ordered PbSe0.5S0.5 (P4/mmm), under biaxial strain of +0.75% in the (001) plane by r²SCAN → computed band gap 0.62 eV [observed: unstrained PbSe0.5S0.5 (alloy, Fm-3m): band gap 0.33 eV (300 K)]
TiPdPb (F-43m) by GW (G0W0 from LDA) → computed band gap 0.51 eV
Sr2NbN3 (C2/c), +2% biaxial strain in the (001) plane by HSE06 → computed band gap 3.43 eV
C5H5FIN (P21/m) by DD-RSH-CAM → computed band gap 4.71 eV
BaZrPd2Sb2 (P-3m1), under biaxial strain of -3% in the (0001) plane by HSE06 → computed band gap 0.00 eV
Lu3Sc3Al2N (Fmm2) by HSE06 → computed band gap 0.00 eV
ordered Ba0.5Ca0.5AgAs (P-3m1) by r²SCAN0 → computed band gap 1.42 eV
VNbWRu3 (P4mm) by HSE06 → computed band gap 0.00 eV
PtZn7Ni (Fmm2), same cell size and shape as PtZn7Ag by HSEsol → computed band gap 0.00 eV
ordered Hf1.5Ti0.5N (Amm2) by HSE06 → computed band gap 0.00 eV
Pb4SO3 (P-43m) by PBEsol → computed band gap 0.00 eV
KCrF2Cl2 (P4/mmm) by vdW-DF-cx (remark: not the ground state; doubtful: the gap is so narrow that the bands may be crossed or inverted) → computed band gap 0.11 eV
Li2Ba2SbBi (P-6m2), applied [0001]–[11-20] shear of +3% by r²SCAN → computed band gap 1.01 eV
ZnSiCl6 (R-3), same cell size and shape as CdSiCl6 by r²SCAN → computed band gap 2.52 eV
EuCo4P3 (P4/mmm), same cell size and shape as EuCu4P3 by r²SCAN → computed band gap 0.00 eV
Hg3SSe2 (P3m1), +1% strain applied along the [0001] axis by CAM-B3LYP → computed band gap 2.21 eV
CuGeP2 (Fdd2) by BEEF-vdW → computed band gap 0.00 eV
ordered CdS0.5Se0.25Te0.25 (P3m1), -1% strain applied along the [0001] axis by PBE0 → computed band gap 1.39 eV
AuAg (R-3m) by HSE06 → computed band gap 0.00 eV
MoTaSeTe3 (P3m1) by HSE06 → computed band gap 0.00 eV
C10H8N2S (P-1) by HSE06+D3(BJ) → computed band gap 4.07 eV
Cu2SnTe3 (Imm2) by HSE06 (remark: doubtful) → computed band gap 0.28 eV
CoS (I4/m) by HSE06 → computed band gap 0.00 eV
Zr2TiS4Se2 (Cm) by HSE06+D3(BJ) → computed band gap 1.06 eV
FeRh2Ga3 (P4/mmm) by HSE06 → computed band gap 0.00 eV
Ag4HgGe2Te7 (Cc) by r²SCAN → computed band gap 0.22 eV
CaNi2Pd2Al6 (Amm2) by HISS → computed band gap 0.00 eV
Al2GeSe (I-42d), -2.4% biaxial strain in the (001) plane, other dimensions held by HSE06 → computed band gap 1.67 eV
Fe2GaC (P-6m2), under biaxial strain of -1% in the (10-10) plane by HSE06 → computed band gap 0.00 eV
Ta3W3Mo2 (Immm), -1.2% strain applied along the [001] axis by PBEsol → computed band gap 0.00 eV
TiHf2VO8 (C222), under biaxial strain of -2% in the (100) plane by PBEsol → computed band gap 0.00 eV
Ta4AlGe (I422) by HSE06 → computed band gap 0.00 eV